Calculated properties

Ge2BiSbSe5 in R3m, No. 160 was studied in optB88-vdW, where its computed energy gap equals 0.16 eV. InGaAlN3 in Cm, No. 8 (+3% biaxial strain in the (001) plane, other dimensions held) was studied in GGA-PBEsol, where its computed energy gap equals 0.95 eV. Within GGA-PBE, WNb in Pm-3m (at 4 GPa) is found to have a computed energy gap of 0.00 eV. InAlN2 in P3m1, No. 156 (+1.5% uniaxial strain along [0001]) was studied in LDA, where its computed energy gap equals 0.88 eV. In the lab, Al0.5In0.5N (alloy, wurtzite, P63mc) shows an optical gap of 2.56 eV (film, sputtered on sapphire, degenerate n-type 10^20-10^21 cm-3, Burstein-Moss shifted). Within GGA-PBE, Hf4SnGeSi2O16 in P-4m2, No. 115 is found to have a computed energy gap of 3.81 eV. Within GGA-PBEsol, Bi2CuSn in C2/m, No. 12 (at 0.5 GPa) is found to have a computed energy gap of 0.00 eV. Within HSE, Sc2LuAlO6 in P-6m2, No. 187 is found to have a computed energy gap of 5.27 eV. Within PBE+D3(BJ), HfZrSe2Te2 in Pm (-1% uniaxial strain along [010]) is found to have a computed energy gap of 0.00 eV. A nanosheet of WMoTe4 (+0.5% biaxial strain in its plane) was studied in HSE06@PBE, where its computed energy gap equals 1.60 eV. MgZnO2 in R3m, No. 160 (+1.5% biaxial strain in the (0001) plane) was studied in GW (G0W0 from PBEsol), where its computed energy gap equals 3.17 eV. Measurements on Mg0.5Zn0.5O (alloy) find a band gap of 4.5 eV (film, metastable solid solution). Within GGA-PBEsol, In2GaAl3P2N4 in P1, No. 1 (+3.6% biaxial strain in the (001) plane, other dimensions held) is found to have a computed energy gap of 0.90 eV. Within GGA-PBEsol, cubic Sr2MgWO6 (+2.4% biaxial strain in the (001) plane) is found to have a computed energy gap of 2.73 eV. When unstrained Sr2MgWO6 (I4/m) is measured, the optical gap is 3.6 eV (at room temperature, from the onset of optical absorption). PbHgSeTe in P6_3mc, No. 186 (+2.4% biaxial strain in the (0001) plane) was studied in LDA (VWN), where its computed energy gap equals 0.37 eV. Within HSE, Li3N in P6/mmm (+1% biaxial strain in the (0001) plane) is found to have a computed energy gap of 1.93 eV. As measured, unstrained Li3N (hexagonal alpha-Li3N, P6/mmm) has a band gap of 2.18 eV (single crystal, optical measurement). Within r2SCAN+D3(BJ), H2SO3 in P1, No. 1 (on the lattice of H2SeO3) is found to have a computed energy gap of 5.77 eV. VCl2 in C2/m (-3% biaxial strain in the (001) plane, other dimensions held) was studied in PBE+D3(BJ), where its computed energy gap equals 1.22 eV. Within GGA-PBEsol, HfWTi2O8 in C222, No. 21 (+2% biaxial strain in the (001) plane) is found to have a computed energy gap of 0.00 eV. Within GGA-PBEsol, MnCoB4 in Pmm2 (+1.2% biaxial strain in the (001) plane) is found to have a computed energy gap of 0.00 eV. Within B3PW91, PbCdSe2 in P3m1, No. 156 is found to have a computed energy gap of 1.83 eV. Within PBEsol+D3, MgAg6Cl8 in Fm-3m, No. 225 is found to have a computed energy gap of 1.22 eV. Within rev-vdW-DF2, Sn2WMoS8 in Pmm2 (-1.5% biaxial strain in the (100) plane) is found to have a computed energy gap of 0.00 eV. W2GeSiO8 in P3m1, No. 156 was studied in r²SCAN, where its computed energy gap equals 0.00 eV. W2SSe3 in C2/m, No. 12 (+1.5% shear strain between [010] and [100]) was studied in HSE06@PBE, where its computed energy gap equals 1.36 eV. Within GGA-PBE, K3P in P6_3/mmc, No. 194 is found to have a computed energy gap of 0.42 eV. CdZnTe2 in P-4m2 (-1.5% uniaxial strain along [100]) was studied in GGA-PBE, where its computed energy gap equals 0.87 eV. NaLiBr2 in P4/mmm was studied in LDA, where its computed energy gap equals 4.43 eV. gray Se was studied in GW (G0W0 from PBE), where its computed energy gap equals 1.71 eV. As measured, it has a band gap of 1.84 eV (gray, helical chains). Within rSCAN, stannite Cu2ZnSnS4 is found to have a computed energy gap of 0.34 eV. zinc-blende AgBr was studied in PBE+D3(BJ), where its computed energy gap equals 0.98 eV. As measured, AgBr (phase not stated) has a band gap of 2.7 eV (50 K). Within PBE+D3(BJ), In6N2As3Sb in P3m1, No. 156 is found to have a computed energy gap of 0.00 eV. Within GGA-PBEsol, C15 ZrV2 in Fd-3m (+2.4% biaxial strain in the (001) plane) is found to have a computed energy gap of 0.00 eV. In experiments on unstrained ZrV2 (Fd-3m), the band gap is 0 eV (a metal, no gap). In3AlN4 in Pmm2, No. 25 was studied in PBE0@PBE, where its computed energy gap equals 1.87 eV.